First-principles data

Crystal  Space group  System  Method  Remark  Result  measured
cubic MgAgZn<sub>2</sub>  #225  under 4 GPa  PBE+D3(BJ)  -  near-Fermi-level density of states (DOS, window half-width ≈ 0.2 eV) 0.222 states/eV per atom; mean Fermi velocity ⟨v<sub>F</sub>⟩ 13.21 10⁵ m/s  -
AsSbSeTe2  R3m  -  optB88-vdW  doubtful: the gap is so narrow that the bands may be inverted  harmonic average of the effective mass of holes over crystal directions 0.139 m_e  -
Ge2SSe3  C2  +1.6% uniaxial strain along [001]  r2SCAN  without LO-TO splitting  ω<sub>max</sub>(Γ) 364 cm⁻¹  -
La2MnAlO6  P4/mmm  at 2.5 GPa  PBEsol  -  mean atomic volume 11 Å³ per atom  -
hexagonal NiPt  #187  +2.4% uniaxial strain parallel to [0001]  PBEsol  -  a-axis length 2.664 Å; cell length c 4.285 Å; mass per unit volume 16.00 g/cc; ⟨d<sub>NN</sub>⟩ 2.637 Å; distance from platinum to the closest atom in its first coordination shell 2.637 Å; longest Pt bond length in the first coordination shell 2.664 Å  -
tetragonal SeO<sub>2</sub>  #92  -  PBEsol  -  mean atomic volume 14 Å³ per atom  SeO2 (P42/mbc): volume 14.65 Å³/atom (173 K, diffraction)
omega-Ti  -  under biaxial strain of +1.6% in the (11-20) plane, other dimensions fixed  EAM (force field)  -  lowest zone-center optical phonon frequency (negative if imaginary) -77.99 cm⁻¹  -
hexagonal Mg<sub>6</sub>SiO<sub>8</sub>  #186  -  PBE  -  ΔE<sub>f</sub> -2.1 eV atom⁻¹  -
rhombohedral Cd<sub>5</sub>S<sub>2</sub>Se<sub>2</sub>Te  #166  -  PET-OMat-S (machine-learned potential)  without LO-TO splitting  ω<sub>max</sub>(Γ) 228 cm⁻¹  -
orthorhombic Sr<sub>2</sub>SnZrO<sub>6</sub>  #25  under 8 GPa  PBEsol  doubtful  harmonic average of the effective mass of holes over crystal directions 1.270 m_e  -
8H-ZnS  -  (0001) plane strained biaxially by -1.2%  PBEsol  -  m<sub>e</sub>* 0.17 m_e  unstrained ZnS (hexagonal (C6v)): electron mass 0.28 m_e (single crystal)
tetragonal NaLiZnS<sub>2</sub>  #119  -  HSE06@PBE  -  calculated E<sub>g</sub> (direct) 3.207 eV  NaLiZnS2 (alloy, P-3m1): band gap 3.41 eV (UV-Vis transmission)
Ru2Pt  R32  -  PBEsol  -  ΔE<sub>f</sub> 0.1 eV atom⁻¹  -
LaBiAl2O6  P4/mmm  on the lattice of LaYAl2O6  r2SCAN  doubtful  harmonic average of the effective mass of holes over crystal directions 1.203 m_e  -
In3AlO6  R3  -  MACE-MPA-0+D3(BJ) (machine-learned potential)  -  arithmetic mean of the Voigt and Reuss shear moduli 78.44 GPa; modulus of elasticity (Hill average) 204.6 GPa; second-order elastic constant C<sub>11</sub> 309.5 GPa; second-order elastic constant C<sub>12</sub> 147.8 GPa; second-order elastic constant C<sub>13</sub> 109.3 GPa; second-order elastic constant C<sub>33</sub> 241.0 GPa  -
trigonal Al<sub>2</sub>NP  #156  (11-20) plane strained biaxially by -1%  PET-OMAD-S (machine-learned potential)  -  total energy per atom referenced to zero strain 1.966 meV atom⁻¹; direction-averaged in-plane stress σ<sub>ip</sub> (positive for tension) -2.178 GPa  -
Cd2Zn5S6Se  R3m  -  PBEsol  doubtful: it includes the strain energy of another functional's geometry  ΔE<sub>f</sub> -0.7 eV atom⁻¹  -
orthorhombic Pb<sub>2</sub>Ru<sub>2</sub>N<sub>3</sub>F<sub>3</sub>  #42  -  AM05  doubtful: it includes the strain energy of another functional's geometry  ΔE<sub>f</sub> -0.5 eV atom⁻¹  -
wurtzite CuI  -  +1.6% uniaxial strain parallel to [0001]  LDA  -  total energy per atom referenced to zero strain 1.335 meV atom⁻¹; axial stress under uniaxial loading (tensile positive) 1.027 GPa  -
Ruddlesden–Popper Li<sub>2</sub>SrTa<sub>2</sub>O<sub>7</sub>  #139  (001) plane strained biaxially by +2.4%  LDA  -  lowest zone-center optical phonon frequency (negative if imaginary) -65.10 cm⁻¹  -
alpha-SnO  -  (001) plane strained biaxially by +1.2%  PBE+D3(BJ)  -  calculated E<sub>g</sub> (direct) 1.839 eV  unstrained SnO (P4/nmm): smallest direct gap 2.5 eV
lithium formate monohydrate (LiCH<sub>3</sub>O<sub>3</sub>)  -  -  r2SCAN+rVV10  -  lowest zone-center optical phonon frequency (negative if imaginary) 43.75 cm⁻¹  -
monoclinic ordered CdS<sub>0.5</sub>Se<sub>0.5</sub>  #8  ordered, space group Cm, 44% unlike pairs  PBE  -  a-axis length 15.84 Å; lattice constant b 4.293 Å; cell length c 10.22 Å; mass per unit volume 4.994 g/cc; ⟨d<sub>NN</sub>⟩ 2.601 Å; β (conventional cell) 105.3 °  -
In2GeSiO7  Cm  -  revPBE  -  mean atomic volume 13 Å³ per atom  -